Simulation summary

Compound	Space group	System	Method	Remark	Result	measured
AuGaO3	C2/c	-	DFT (PBE)	-	unit-cell parameter a 4.102 Å; lattice constant b 10.59 Å; lattice parameter c 6.085 Å; mass density 8.207 g/cm³; avg. NN distance rNN 1.990 Å; angle β between the conventional lattice vectors a and c 105.5 °	-
Mo3NbTi2	Cmmm	-2.4% (001) biaxial strain	DFT (PBEsol)	-	unit-cell parameter a 3.092 Å; lattice constant b 4.462 Å; lattice parameter c 13.40 Å; mass density 8.563 g/cm³; avg. NN distance rNN 2.691 Å; minimum first-shell distance around Ti 2.682 Å	-
perovskite CaMnO3	Pnma	-	r2SCAN meta-GGA	not the ground state	unit-cell parameter a 5.292 Å; lattice constant b 7.446 Å; lattice parameter c 5.256 Å; mass density 4.586 g/cm³; avg. NN distance rNN 1.985 Å	a = 5.282, b = 7.457, c = 5.27 Å (polycrystal, 97% dense, 295 K, X-ray diffraction, on the paper's own axes)
ScFe6Sn6	P6/mmm	-	DFT (PBE)	-	unit-cell parameter a 5.374 Å; lattice parameter c 8.902 Å	-
L10 FeNi	P4/mmm	-2% (001) biaxial strain	DFT (PBEsol)	-	unit-cell parameter a 2.424 Å; lattice parameter c 3.592 Å; mass density 9.011 g/cm³; avg. NN distance rNN 2.424 Å; minimum first-shell distance around Fe 2.424 Å; maximum distance from Fe to its first-shell neighbors 2.483 Å	unstrained FeNi (tetrataenite, P4/mmm): density 8.28 g/cm³; unstrained FeNi (tetrataenite, tetraauricupride type, P4/mmm): a = 2.533, c = 3.582 Å (primitive tetragonal cell, Z=1)
CoFe6Pt	P4/mmm	+1.5% (110) biaxial strain	DFT (PBEsol)	-	unit-cell parameter a 4.039 Å; lattice parameter c 5.845 Å; mass density 10.27 g/cm³; avg. NN distance rNN 2.470 Å; minimum first-shell distance around Co 2.446 Å; maximum distance from Co to its first-shell neighbors 2.446 Å	-
Mg2O6SiTi	R3	-	r2SCAN meta-GGA	-	unit-cell parameter a 4.916 Å; lattice parameter c 13.55 Å; mass density 3.876 g/cm³; avg. NN distance rNN 1.854 Å	-
BaSrNb2O6	Fm-3m	-	DFT (PBE)	-	unit-cell parameter a 8.177 Å; mass density 6.157 g/cm³; avg. NN distance rNN 2.214 Å; minimum first-shell distance around Nb 2.044 Å; maximum distance from Nb to its first-shell neighbors 2.044 Å	-
ordered NiSe0.5S0.5	P-6m2	uniaxial [1-100] strain of +3%	DFT (PBE)	-	unit-cell parameter a 3.634 Å; lattice parameter c 5.213 Å; mass density 6.521 g/cm³; avg. NN distance rNN 2.406 Å; minimum first-shell distance around S 2.387 Å; maximum distance from S to its first-shell neighbors 2.495 Å	-
AuIn2Sn2	C2/c	uniaxial [001] strain of +3.6%	DFT (PBE)	-	unit-cell parameter a 6.642 Å; lattice constant b 11.71 Å; lattice parameter c 6.769 Å; mass density 8.390 g/cm³; avg. NN distance rNN 2.906 Å; minimum first-shell distance around Sn 2.879 Å	-
O6PbSn5	P4mm	+3% (001) biaxial strain	rev-vdW-DF2	-	unit-cell parameter a 3.987 Å; lattice parameter c 14.29 Å; mass density 6.557 g/cm³; avg. NN distance rNN 2.279 Å; minimum first-shell distance around Sn 2.266 Å; maximum distance from Sn to its first-shell neighbors 2.297 Å	-
ordered Sn0.5Ge0.5Te	P4/mmm	-	DFT (PBEsol)	-	unit-cell parameter a 4.313 Å; lattice parameter c 6.101 Å; mass density 6.534 g/cm³; avg. NN distance rNN 3.050 Å	-
HfPtSe4	C2/m	-	r2SCAN+rVV10	-	unit-cell parameter a 13.52 Å; lattice constant b 3.728 Å; lattice parameter c 6.209 Å; mass density 7.996 g/cm³; avg. NN distance rNN 2.567 Å; angle β between the conventional lattice vectors a and c 113.8 °	-
Heusler FeCo2In	Fm-3m	at 9 GPa	DFT (PBEsol)	-	unit-cell parameter a 5.798 Å; mass density 9.835 g/cm³; avg. NN distance rNN 2.510 Å; minimum first-shell distance around In 2.510 Å; maximum distance from In to its first-shell neighbors 2.510 Å; ΔV/V0 -4.273 %	FeCo2In (Fm-3m) at ambient pressure: a = 5.716 Å (diffraction)
ZrTi9Ge6	Amm2	-	DFT (PBEsol)	-	unit-cell parameter a 5.178 Å; lattice constant b 13.26 Å; lattice parameter c 7.460 Å; mass density 6.211 g/cm³; avg. NN distance rNN 2.581 Å; minimum first-shell distance around Zr 2.664 Å	-
ordered SnS0.25Se0.5Te0.25	Pmm2	-2% (001) biaxial strain	DFT (PBEsol)	-	unit-cell parameter a 4.125 Å; lattice constant b 5.888 Å; lattice parameter c 8.617 Å; mass density 6.287 g/cm³; avg. NN distance rNN 2.873 Å; minimum first-shell distance around Sn 2.774 Å	-
ordered BiSbS0.5Te2.5	Pm	-	PBE+D3(BJ)	-	unit-cell parameter a 7.387 Å; lattice constant b 4.257 Å; lattice parameter c 10.24 Å; mass density 7.076 g/cm³; avg. NN distance rNN 2.952 Å; angle β between the conventional lattice vectors a and c 104.0 °	-
alpha-N4Si3	-	-	DFT (PBEsol)	-	unit-cell parameter a 7.771 Å; lattice parameter c 5.633 Å; mass density 3.163 g/cm³; avg. NN distance rNN 1.731 Å; min. NN distance for Si 1.726 Å	a = 7.75, c = 5.62 Å (α), density 3.2 g/cm³ (α, ceramic, hot pressed)
Ni2O8SbV3	C2	-	PBE+U	-	unit-cell parameter a 10.46 Å; lattice constant b 6.040 Å; lattice parameter c 6.354 Å; angle β between the conventional lattice vectors a and c 123.4 °	-
GeC3Si6	Cm	-1% biaxial strain in the (001) plane	DFT (PBEsol)	-	unit-cell parameter a 11.28 Å; lattice constant b 3.300 Å; lattice parameter c 8.469 Å; mass density 3.303 g/cm³; avg. NN distance rNN 1.892 Å; minimum first-shell distance around C 1.569 Å	-
CrKS2	R-3m	-3.6% (0001) biaxial strain	r2SCAN meta-GGA	-	unit-cell parameter a 3.517 Å; lattice parameter c 21.73 Å; mass density 3.322 g/cm³; avg. NN distance rNN 2.581 Å; minimum first-shell distance around K 3.080 Å; maximum distance from K to its first-shell neighbors 3.080 Å	unstrained CrKS2 (α-NaFeO2 type, R-3m): a = 3.618, c = 21.16 Å (hexagonal axes)
Na3TaSb2O9	P-3m1	-	DFT-LDA	-	unit-cell parameter a 5.499 Å; lattice parameter c 6.734 Å; mass density 6.003 g/cm³; avg. NN distance rNN 2.102 Å	-
F7MgNa2Ni	Imma	-	PBE+U	-	unit-cell parameter a 7.212 Å; lattice constant b 10.25 Å; lattice parameter c 7.511 Å	-
Co9Pb2Sr	P4/mbm	-	DFT (PBE)	-	unit-cell parameter a 8.285 Å; lattice parameter c 5.166 Å	-
K2NiF4-type Ba2S4Zr	-	-0.5% (001) biaxial strain	DFT (PBEsol)	-	unit-cell parameter a 4.909 Å; lattice parameter c 15.70 Å; mass density 4.337 g/cm³; avg. NN distance rNN 2.660 Å; minimum first-shell distance around Zr 2.455 Å; maximum distance from Zr to its first-shell neighbors 2.566 Å	unstrained Ba2S4Zr (I4/mmm): a = 4.854, c = 15.911 Å (single crystal, 100 K, single-crystal X-ray diffraction)
filled skutterudite Fe4GdP12	-	-	PBE+U	-	unit-cell parameter a 7.793 Å	a = 7.795 Å (X-ray diffraction)
ordered Ta0.5Nb0.5As0.5P0.5	Pmm2	uniaxial [010] strain of -1.6%	DFT (PBEsol)	-	unit-cell parameter a 3.374 Å; lattice constant b 3.342 Å; lattice parameter c 11.52 Å; mass density 9.707 g/cm³; avg. NN distance rNN 2.538 Å; minimum first-shell distance around P 2.514 Å	-
ordered VTa0.5Nb0.5O4	C2/m	uniaxial [100] strain of +1.5%	DFT (PBE)	-	unit-cell parameter a 9.584 Å; lattice constant b 6.028 Å; lattice parameter c 4.677 Å; mass density 6.192 g/cm³; avg. NN distance rNN 2.003 Å; minimum first-shell distance around Nb 2.005 Å	-
AlLuO3	R3c	+0.8% (0001) biaxial strain	DFT (PBEsol)	-	unit-cell parameter a 5.261 Å; lattice parameter c 12.66 Å; mass density 8.207 g/cm³; avg. NN distance rNN 1.948 Å; minimum first-shell distance around Lu 2.195 Å; strain component in the direction normal to (0001) -0.678 %	unstrained AlLuO3 (perovskite, Pnma): density 8.3 g/cm³ (single crystal, Ce-activated)
ordered Ga0.5Al0.5Sb0.25As0.75	Fmm2	-	DFT (PBEsol)	-	unit-cell parameter a 8.193 Å; lattice constant b 8.193 Å; lattice parameter c 11.56 Å; mass density 4.623 g/cm³; avg. NN distance rNN 2.480 Å; minimum first-shell distance around Al 2.456 Å	-
Ir3LaSi2	P6/mmm	-	r2SCAN meta-GGA	-	unit-cell parameter a 5.633 Å; lattice parameter c 3.666 Å; mass density 12.72 g/cm³; avg. NN distance rNN 2.584 Å; minimum first-shell distance around Si 2.450 Å; maximum distance from Si to its first-shell neighbors 2.450 Å	-
PdNiGeSi	Pmc21	-	DFT (PBE)	-	unit-cell parameter a 3.448 Å; lattice constant b 6.064 Å; lattice parameter c 5.518 Å; mass density 7.652 g/cm³; avg. NN distance rNN 2.377 Å; minimum first-shell distance around Ni 2.358 Å	-